monoclinic ordered Hf0.75Zr0.25Se2 (C2/m), -1% biaxial strain in the (100) plane
functional: HSE
calculated minimum direct energy gap: 1.134 eV

GeSi2N4 (P21/m), +2% uniaxial strain along [010]
functional: HSE06@PBE
calculated minimum direct energy gap: 5.283 eV

rhombohedral Mn2ZrTiO6 (R3)
functional: DFT-LDA
calculated minimum direct energy gap: 1.048 eV

orthorhombic scandium tantalate (ScTaO4) (Pnc2), +0.8% uniaxial strain along [001]
functional: HSE06+D3(BJ)
calculated minimum direct energy gap: 5.231 eV

tetragonal YSc2InN4 (P4mm), at 5 GPa
functional: HSE
calculated minimum direct energy gap: 1.420 eV

monoclinic ordered Ge0.5Si0.5O2 (C2), +2.4% biaxial strain in the (001) plane
functional: DFT-LDA
calculated minimum direct energy gap: 4.360 eV

orthorhombic scandium(III) selenide (Sc2Se3) (Pnma), +2% biaxial strain in the (100) plane, other dimensions held
functional: revTPSS
calculated minimum direct energy gap: 0.403 eV
observed: unstrained Sc2Se3 (Fddd): band gap 2.13 eV

orthorhombic ordered Cs0.75Li0.25Ge (Pnma)
functional: optB86b-vdW
calculated minimum direct energy gap: 1.128 eV

Ge2N2O (Cmc21)
functional: HSE06@PBE
calculated minimum direct energy gap: 3.995 eV

B3 beryllium sulphide
functional: GGA-PBE
calculated minimum direct energy gap: 5.615 eV

monoclinic Al4SbPAs2 (Pm)
functional: GGA-PBEsol
calculated minimum direct energy gap: 0.602 eV

CaAl2HfO6 (Imm2)
functional: GW (G0W0@PBEsol)
calculated minimum direct energy gap: 6.332 eV

orthorhombic CdAs (Pbca), +1.6% biaxial strain in the (001) plane, other dimensions held
functional: PBE+D3
remark: doubtful: the gap is so narrow that the bands may be crossed or inverted
calculated minimum direct energy gap: 0.306 eV

cubic cadmium(II) fluoride, at 3 GPa
functional: HSE06@PBE
calculated minimum direct energy gap: 5.674 eV
observed: CdF2 (Fm-3m) at ambient pressure: smallest direct gap 8.7 eV

monoclinic ordered Ga0.5Al0.5N (Cm), +1% biaxial strain in the (010) plane
functional: HSE06@PBE
calculated minimum direct energy gap: 3.936 eV

hexagonal K3Cl2Br (P-6m2)
functional: GW (G0W0@LDA)
calculated minimum direct energy gap: 6.932 eV